DFT results

Task: estimate the PBE result for a (110)-oriented cubic BaCl2 surface (10.3 Å thin film).
Answer: ionization potential 6.23 eV

Q: What does BLYP give for a neutral missing Cl atom in cesium palladium chloride Cs2PdCl4 [P4/mmm] (28-atom supercell)?
A: The net spin moment of the cell is 1 μB and the largest spin moment on one atom is 0.677 μB.

Q: What does PBEsol give for a neutral P vacancy in K4ZnP2 [R-3m] (under +1% of biaxial strain in the (0001) plane, 28-atom cell) (remark: doubtful: the moment doesn't fit the electron count, so bands are partly filled on this k-mesh)?
A: The net spin moment of the cell is 0.750 μB and the largest spin moment on one atom is 0.020 μB.

Q: What does PBE+D3(BJ) give for P substituting for S (site 3 of 3) in TiSnS3Te [P3m1] (under -0.5% of biaxial strain in the (0001) plane (on the ordered crystal's own axes), 8.33% P)?
A: The lattice constant a is 3.588 Å, the lattice constant c is 11.85 Å, the mean distance from the doped site to its 3 nearest neighbours is 2.552 Å and the change in volume per atom is -0.973 %.

Q: What does PBE give for SrCa2Hg3 [P-3m1] (remark: doubtful: it includes the strain energy of another functional's geometry)?
A: The energy of mixing from SrHg and CaHg in the Pm-3m structure is 10.73 meV/atom.

Experimentally, CdTe (P63mc) has a band gap of 1.47 eV (film, UV-Vis absorption).
Q: What does PBEsol give for a neutral missing Cd atom in hexagonal CdTe (36-atom supercell)?
A: The theoretical widest gap near the Fermi level is 0.773 eV and the theoretical gap between filled and empty levels is 0.000 eV.

Task: estimate the r2SCAN result for Bi2P2Te2S [P2/m] (remark: doubtful: it includes the strain energy of another functional's geometry).
Answer: energy of formation 0.20 eV per atom

Task: estimate the PBEsol result for a neutral missing Al atom (site 2 of 2) in indium aluminum phosphide InAl3P4 [I-42m] (32-atom supercell) (remark: doubtful: the moment doesn't fit the electron count, so bands are partly filled on this k-mesh).
Answer: theoretical widest gap near the Fermi level 1.171 eV and theoretical gap between filled and empty levels 0.000 eV

As measured, NbN (P-6m2) has a volume of 10.44 Å³/atom (diffraction).
Q: What does AM05 give for WC-type NbN?
A: The volume is 10.8 Å³ per atom.

Q: What does PBEsol give for a (110)-oriented surface of Au-Li-Ga compound AuLiGa [F-43m] (14.9 Å thin film)?
A: The work function is 3.36 eV.

Q: What does PBEsol give for Pd2GeSi [P4mm]?
A: The density of states within about 0.4 eV of the Fermi level is 0.249 states/eV per atom.

Task: estimate the PBEsol result for a Sb-for-Pt substitution (site 2 of 2) in palladium platinum sulfide PdPtS2 [Pmm2] (1 out of 8).
Answer: substitution energy 0.67 eV

Q: What does r2SCAN give for a neutral Ge-on-Si antisite (site 1 of 7) in GeSi7 [Pm] (32-atom cell, Ge-rich)?
A: The defect formation energy is 0.05 eV.

Task: estimate the revPBE result for TiGeSi2C2Sn2 [P3m1].
Answer: theoretical band gap 0.00 eV

Task: estimate the PET-OMat-S (machine-learned potential) result for a neutral Mg interstitial in Mg2Zn2S3Se [P3m1] (32-atom cell, from the pure elements).
Answer: defect formation energy 0.99 eV

Task: estimate the AM05 result for K2ReI3Cl3 [Fmm2] (remark: doubtful).
Answer: mean electron mass 1.12 electron masses

Task: estimate the SevenNet-l3i5+D3(BJ) (machine-learned potential) result for a neutral Se-on-Te antisite in Ga2TeSe [P63mc] (32-atom cell, from the pure elements).
Answer: defect formation energy -0.59 eV

Q: What does AM05 give for the Mo-Ru-Al compound MoRu2Al [Fm-3m]?
A: The density of states within about 0.4 eV of the Fermi level is 0.760 states/eV per atom.

Q: What does PBE give for a thin (110)-oriented layer of hafnium silicide HfSi2 (thickness ≈ 11 Å, Zr substituted for the outermost Hf)?
A: The mean distance to the nearest neighbour is 2.528 Å, the height between the outermost atoms is 9.558 Å and the distance from a replaced site to the nearest atom of the rest of the film is 2.633 Å.

Task: estimate the LDA result for the (001) surface of HfSnO4 [P21/m] (13.6 Å film).
Answer: electron affinity 4.85 eV

Task: estimate the PBEsol result for a (11-20)-oriented In4AlAs2Sb3 surface [R3m] (4.5 Å thin film) (remark: doubtful: it includes the strain energy of another functional's geometry).
Answer: surface energy 0.40 J/m²

Q: What does PBEsol give for the scandium gallium aluminum nitride ScGa2Al3N6 [Cm]?
A: The energy of formation is -1.15 eV per atom.

Task: estimate the MACE-MPA-0+D3(BJ) (machine-learned potential) result for a 2D sheet of 3R-ZnIn2S4 (1 ML).
Answer: energy of formation -0.61 eV per atom

Q: What does PBE give for a (10-10)-oriented CdI2-type IrTe2 surface (10.2 Å thin film)?
A: The density of states within about 0.2 eV of the Fermi level is 0.530 states/eV per atom.